Formula & Symmetry & Case & Functional & Remark & Result & lab value \\
\hline
SnHfCd$_{2}$O$_{6}$ & Cm & - & revPBE & - & formation energy -1.75 eV/atom & - \\
lutetium tantalate (LuTaO$_{4}$) & P2/c & (0 0 1) surface, 7.9 Å thick & PBE & - & computed smallest direct gap 3.134 eV & - \\
(1 0 1) NiCoSi$_{4}$ surface & P4/mmm & 12.3 Å thick & LDA & - & work function 5.03 eV & - \\
WMoCuAl$_5$ intermetallic & P4/mmm, #123 & neutral $\mathrm{Mo_{Cu}}$, 32-atom host supercell & PBE & - & density of states within about 0.4 eV of the Fermi level 0.368 states/eV per atom & - \\
Ga$_{3}$InSe$_{4}$ & P3m1 & $\mathrm{In_{i}}^{0}$, 32-atom simulation cell, with respect to the elemental phases & LDA & doubtful: it includes the strain energy of another functional's geometry & formation energy 1.39 eV & - \\
(11-20) ZnMgSe$_{2}$ surface & P3m1 & 4.1 Å thick & PBE & - & ionization energy 6.09 eV & - \\
(0 1 0) Zn$_{2}$MgO$_{3}$ surface & Imm2 & 19.6 Å thick & RPBE+U & doubtful: it includes the strain energy of another functional's geometry & surface energy 0.79 J/m2 & - \\
PbSi$_{5}$C$_{6}$ & P3m1 & $\mathrm{Sb_{Si}}$ (site 3 of 5), 1/15 substitution & revPBE & - & computed gap between filled and empty levels 0.000 eV & - \\
Li & Im-3m & (110) surface, 4.9 Å film & MEAM (force field) & - & surface energy 0.37 J/m2 & - \\
(11-20) AlTlPAs surface & P3m1 & 8.2 Å thick & WC & doubtful: it includes the strain energy of another functional's geometry & surface energy 0.41 J/m2 & - \\
SnCd$_{3}$MgSiO$_{8}$ & R3m & - & SevenNet-0 (machine-learned potential) & - & bulk modulus 129 GPa & - \\
SnMgO2 & Aem2 & sheet, 1 layer & rev-vdW-DF2 & - & mean electron effective mass 0.70 m_e & - \\
InGa2AsSb2 & P3m1 & Sn substituting for Sb (next to 1 Ga and 3 In), 1 in 8 & BLYP & - & density of states within about 0.4 eV of the Fermi level 0.119 states/eV per atom & - \\
zirconium orthosilicate (ZrSiO$_{4}$) & F-43m & - & HSE06@PBE & - & computed widest gap near the Fermi level 6.449 eV; computed gap between filled and empty levels 6.449 eV & ZrSiO4 (I41/amd): band gap 7.1 eV (estimate from synchrotron-excited luminescence spectra) \\
(0 1 0) Sb$_{4}$Se$_{3}$Te$_{3}$ surface & C2/m & 8.3 Å thick & WC & - & ionization energy 4.63 eV & - \\
InAgSTe & R3m & $\mathrm{Vac_{In}}^{0}$, 28-atom simulation cell, with respect to the elemental phases & PBE+D3 & doubtful: it includes the strain energy of another functional's geometry & formation energy 1.48 eV & - \\
γ′-Co$_{3}$Al & - & - & PBE & - & net magnetic moment 0.84 μB/atom & - \\
GeSiO$_{4}$ & I4$_{1}$md & $\mathrm{Bi_{Ge}}$, 1/6 substitution & LDA & doubtful & net spin moment of the cell 0.232 μB; largest spin moment on one atom 0.063 μB & - \\
Co$_{4}$GeSi$_{3}$ & R3 & $\mathrm{Si_{Ge}}^{0}$, 32-atom simulation cell, with respect to the elemental phases & PBE & doubtful: it includes the strain energy of another functional's geometry & formation energy -1.05 eV & - \\
Sn3Si & Imm2 & - & PBEsol & - & mean distance from Sn to its 4 nearest neighbours 2.746 Å & - \\
SnPb$_{5}$S$_{4}$Se$_{2}$ & P1 & $\mathrm{Vac_{Pb}}^{0}$ (site 4 of 5), 36-atom simulation cell, with respect to the elemental phases & PBEsol & doubtful & formation energy 1.61 eV & - \\
(11-20) ZnCdSe$_{2}$ surface & P3m1 & 4.1 Å thick & PBEsol & - & surface energy 0.27 J/m2 & - \\
(10-10) Li$_{6}$SbAs surface & R-3m & 3.9 Å thick & PBEsol & - & electron affinity 2.19 eV & - \\
Li$_{3}$TlK$_{2}$I$_{3}$Br$_{3}$ & Cm & - & PBEsol & - & mean electron effective mass 0.69 m_e & - \\